{"formula": "barium zincate", "sg": "Pnma", "case": "no spin", "xc": "DFT-r2SCAN", "average volume per atom [Å^3/atom]": 15.8, "expt.": "BaZnO2 (P3121): volume = 17.00 Å³/atom (diffraction)"}
{"formula": "Li4ZrPt3Au2", "sg": "P4/mmm", "xc": "DFT-r2SCAN", "mean imaginary relative permittivity ε″ due to interband transitions in the 800–2500 nm range": 36.1, "⟨σ_abs⟩/V over the 700–1350 nm band for a small sphere in H₂O [μm² per μm³]": 5.4, "⟨σ_abs⟩/V over the 400–700 nm band for a small sphere in H₂O [μm² per μm³]": 19.5}
{"formula": "CaZn", "sg": "Cmcm", "xc": "DFT-r2SCAN", "solar absorptivity of a planar surface [%]": 25, "negative of the ratio of the real to the imaginary part of the permittivity at 250 nm": 0.00, "250 nm reflectivity [%]": 24, "visible light transmittance of a film 10 nm thick [%]": 48}
{"formula": "PdCuZn2", "sg": "Fm-3m", "case": "wavelength: 633, thickness: 10", "xc": "DFT-PBE", "minimum plasma energy over polarizations [eV]": 8.80, "633 nm reflectivity [%]": 90, "negative of the ratio of the real to the imaginary part of the permittivity at 633 nm": 5.17, "CIE 1976 lightness (L*)": 86, "a*": 9, "CIELAB yellow-blue coordinate b*": 32}
{"formula": "NbAg4S2", "sg": "P321", "xc": "r2SCAN+rVV10", "average volume per atom [Å^3/atom]": 17.5}
{"formula": "BiMnS2Br", "sg": "C2/m", "xc": "r2SCAN+rVV10, averaged at 300 K", "direction-averaged hole mass [m0]": 0.92}
{"formula": "magnesium hexafluorogermanate", "sg": "R-3", "xc": "DFT-r2SCAN", "static dielectric constant κ": 4.7}
{"formula": "SrLa2O4", "sg": "Pnma", "xc": "DFT-r2SCAN", "static dielectric constant κ": 28.9}
{"formula": "LuCuO2", "sg": "P63/mmc", "xc": "DFT-HSE06", "computed direct gap Eg^dir [eV]": 4.13}
{"formula": "NiSi5P3", "sg": "F222", "xc": "DFT-r2SCAN", "formation energy per atom [eV per atom]": -0.14}
{"formula": "BiNbO4", "sg": "P21", "xc": "r2SCAN+D3", "magnetization M [μB/atom]": 0.00}
{"formula": "RhZnH", "sg": "P4/mmm", "xc": "DFT-r2SCAN", "ρ_calc [g/cm3]": 9.31, "energy relative to the most stable decomposition products [meV per atom]": 95, "energy of cohesion [eV per atom]": 3.28, "density of states at the Fermi level [per eV per atom]": 0.21}